Calculated properties

r2SCAN predicts that GeSc2Se2Te2 in I-4m2, no. 119 (-0.8% equibiaxial strain in (001)) has a lattice constant a of 5.626 Å, a c-axis lattice parameter of 11.60 Å, a D_calc of 5.207 g/cm³, an average distance from each atom to its closest neighbor of 2.787 Å, a shortest Te nearest-neighbour distance of 2.813 Å and a maximum first-shell bond length around tellurium of 2.946 Å.

PBE gives Ta4Rh3Co9 in P-6m2, no. 187 a volume of 12.8 Å³ per atom.

PET-OMat-S+D3(BJ) (machine-learned potential) predicts that KSrHfBiO6 in F-43m, no. 216 (+1.5% (111) biaxial strain, out-of-plane dimension fixed) has an E(ε) − E(0) of 6.439 meV atom⁻¹ and an average in-plane stress (σxx + σyy)/2 (tensile > 0) of 4.588 GPa.

PBE gives CsCl-type ScCd a volume of 22.1 Å³ per atom.

Experiment gives unstrained K2NaAlF6 (Fm-3m) a volume of 13.36 Å³/atom (diffraction). PBEsol gives K2NaAlF6 in Fm-3m (+1% biaxial strain in the (111) plane) a volume of 13.6 Å³ per atom.

HSE06@PBE gives a sheet of ZrS2 (+2% biaxial strain in its plane) a calculated direct gap Eg,dir of 2.926 eV.

RPBE+D3 gives InAlPSb in R3m, no. 160 (+4.5% equibiaxial strain in (0001)) a calculated bandgap of 0.00 eV.

PBE predicts that ZrTi2NbSi8 in Pm, no. 6 (+1% [100] uniaxial strain) has a D(E) averaged from about 0.4 eV below to about 0.4 eV above EF of 0.366 states/eV per atom, an E(ε) − E(0) of 0.917 meV atom⁻¹ and a σ (uniaxial, tension positive) of 1.891 GPa.

BLYP predicts that CoPtB in Ima2, no. 46 has a formation enthalpy of -0.02 eV atom⁻¹.

PBE gives SrHfP6 in Cm, no. 8 (at the lattice parameters of SrHfAs6) an average distance from each atom to its closest neighbor of 2.384 Å and an average P-site bond length (first coordination sphere) of 2.699 Å.

PBE+U predicts that CdCo2B2O7 in R3c, no. 161 has a largest on-site spin moment of 3.040 μB.

PW91 gives CsRb in P4/mmm, no. 123 (+3% (100) biaxial strain, out-of-plane dimension fixed) a calculated bandgap of 0.00 eV.

PBE predicts that ZrSi7C4Ge4 in P3m1 has a D(E) averaged from about 0.4 eV below to about 0.4 eV above EF of 0.297 states/eV per atom.

RPBE predicts that TaW in Cmmm, no. 65 (+3% [100] uniaxial strain) has a calculated bandgap of 0.00 eV.

PET-OMAD-S (machine-learned potential) predicts that NbTi3Si2Ge2 in Pmmm, no. 47 (uniaxial [001] strain of +2%, laterally clamped) has an E(ε) − E(0) of 4.571 meV atom⁻¹ and a σ (uniaxial, tension positive) of 4.740 GPa.

PBEsol predicts that Y2TaNbO8 in Pnc2, no. 30 has an average electron effective mass of 1.10 m0.

SCAN predicts that Ce2AsO2 in I4/mmm, no. 139 has a largest on-site spin moment of 0.534 μB.

SevenNet-l3i5 (machine-learned potential) predicts that Ba2PbTiO6 in Fm-3m has a lowest zone-centre optic mode frequency (negative when imaginary) of 55.88 1/cm.

PBE gives Zn6S5Te in Cm, no. 8 (+1% [100] uniaxial strain) a lattice constant a of 20.66 Å, a b of 3.929 Å, a c-axis lattice parameter of 6.828 Å, a D_calc of 4.333 g/cm³, an average distance from each atom to its closest neighbor of 2.382 Å and a shortest Zn nearest-neighbour distance of 2.328 Å.

r2SCAN predicts that ZrPbS in P4/nmm, no. 129 (at a pressure of 0.5 GPa) has a calculated bandgap of 0.00 eV.

Experimentally, unstrained WSe2 (layer-type, P63/mmc) has a band gap of 1.2 eV. GW (G₀W₀@PBE) predicts that 2H-tungsten(IV) selenide (+3% equibiaxial strain in (0001)) (remark: doubtful) has a calculated bandgap of 1.27 eV.

PBEsol predicts that hexagonal-diamond Ge in P63/mmc (+2.4% shear strain between [11-20] and [0001]) has a lowest zone-centre optic mode frequency (negative when imaginary) of 48.57 1/cm.

r²SCAN+D3(BJ) predicts that Ta3MoS7Se in P3m1, no. 156 has a calculated bandgap of 0.00 eV.

PBEsol predicts that a 2D sheet of TiPtS2Se2 has an average distance from each atom to its closest neighbor of 2.438 Å, a thickness excluding van der Waals radii of 3.175 Å, a lattice constant a of 3.515 Å, a b of 5.828 Å and an average distance from the Ti site to its 6 nearest neighbors of 2.505 Å.